First-principles data

## BaPbHf<sub>2</sub>O<sub>6</sub> (space group P4/mmm, No. 123)
DFT (r2SCAN) results
calculated min. direct gap: 4.040 eV

## Ge<sub>2</sub>SSe (space group P2<sub>1</sub>/m, No. 11), [010] axis strained uniaxially by +1.5%
GW (G0W0 from PBE) results
calculated min. direct gap: 1.369 eV
measured: unstrained Ge2SSe (alloy, Pnma): smallest direct gap 1.38 eV (polarised absorption and photoreflectance)

## Ca3CdO4 (space group Cmmm)
PBE+D3(BJ) results
calculated min. direct gap: 2.969 eV

## InAlSb<sub>2</sub> (space group I-42d, No. 122), (001) in-plane biaxial strain of +2%
hybrid DFT (HSE06) results
calculated min. direct gap: 0.944 eV

## cubic perovskite YAlO<sub>3</sub> (space group Pm-3m, No. 221)
B3LYP+D3(BJ)-ATM results
calculated min. direct gap: 5.481 eV

## hexagonal CdS, [11-20] axis strained uniaxially by +3%
DFT (PBEsol) results
calculated min. direct gap: 1.018 eV
measured: unstrained CdS (P63mc): band gap 2.4 eV (295 K)

## W<sub>2</sub>SSe<sub>3</sub> (space group P-3m1, No. 164)
DFT (r2SCAN) results
calculated min. direct gap: 1.093 eV

## Ga<sub>3</sub>AlN<sub>4</sub> (space group P3m1, No. 156)
RPBE results
calculated min. direct gap: 2.124 eV
measured: Ga3AlN4 (alloy, P63mc): band gap 3.95 eV (film, 106 nm, 300 K, spectroscopic ellipsometry)

## InGaSe<sub>2</sub>, isolated sheet
DFT (LDA) results
calculated min. direct gap: 1.362 eV

## wadsleyite (Mg<sub>2</sub>SiO<sub>4</sub>)
DFT (PBE) results
calculated min. direct gap: 4.745 eV
measured: Mg2SiO4 (forsterite, Pnma): band gap 8.7 eV (300 K, normal-incidence specular reflectance)

## Ga<sub>2</sub>SeS (space group P6<sub>3</sub>mc, No. 186)
DFT (LDA) results
calculated min. direct gap: 0.972 eV

## CsBa<sub>2</sub>PI<sub>2</sub> (space group P-6m2, No. 187)
GW (G0W0 from PBEsol) results
calculated min. direct gap: 2.209 eV